Simulation summary

Q: What does r2SCAN meta-GGA give for hexagonal tantalum diboride (under uniaxial strain of +3.6% in the [11-20] direction, other dimensions fixed)?
A: The density of states within about 0.2 eV of the Fermi energy is 0.332 states/eV per atom, the mean magnitude of the group velocity on the Fermi surface is 8.724 10⁵ m/s, the E(ε) − E(0) is 20.72 meV/atom and the axial stress under uniaxial loading (tensile positive) is 19.06 GPa.

Task: estimate the r2SCAN meta-GGA result for Ti4VGe3 (space group I4/mcm) (+1.2% uniaxial strain along [110]).
Answer: mean atomic volume 15.5 Å³ per atom

Task: estimate the r2SCAN meta-GGA result for TiMo5Ge2 (space group P-4m2).
Answer: ΔE$_{f}$ -0.29 eV/atom

Q: What does EAM (force field) give for Co$_{3}$NiPd$_{2}$Pt$_{2}$ (space group P-4m2, #115)?
A: The elastic constant C$_{44}$ is 96.50 GPa, the polycrystalline Poisson's ratio ν (Hill average) is 0.368, the speed of sound (longitudinal, polycrystalline) is 4.728 km s⁻¹, the S-wave velocity of the polycrystalline material is 2.159 km s⁻¹ and the θ$_{D}$ from the mean sound velocity is 308.7 K.

Q: What does HSE06 hybrid DFT give for AlGaMo$_{4}$W$_{2}$ (space group P1, #1) (remark: doubtful: it includes the strain energy of another functional's geometry)?
A: The ΔE vs. Pmmm order is -1.178 meV/atom.

As measured, Ba2BiTaO6 (R-3) has a band gap of 3.2 eV (film, 40 nm, optical absorption).
Q: What does N12-SX give for cubic Ba2BiTaO6 (space group Fm-3m) (at 5 GPa)?
A: The calculated smallest valence-to-conduction band gap at the same k-point is 3.799 eV.

Task: estimate the optPBE-vdW result for Mn$_{2}$NiPd$_{3}$ (space group C2/m, #12) (under uniaxial strain of -2.4% in the [010] direction, other dimensions fixed).
Answer: density of states within about 0.2 eV of the Fermi energy 0.674 states/eV per atom, spin polarisation in the vicinity of the Fermi level -27.22 % and largest local spin magnetic moment μ$_{spin}$ 3.783 μB

Q: What does HSE06 hybrid DFT give for Cd$_{3}$GeS$_{3}$Te (space group Amm2, #38) (-3% (001) biaxial strain)?
A: The calculated smallest valence-to-conduction band gap at the same k-point is 2.064 eV, the hole effective mass (harmonic mean over directions) is 0.560 m_e, the E(ε) − E(0) is 7.474 meV/atom and the average of the two in-plane principal stresses (tension taken as positive) is -1.601 GPa.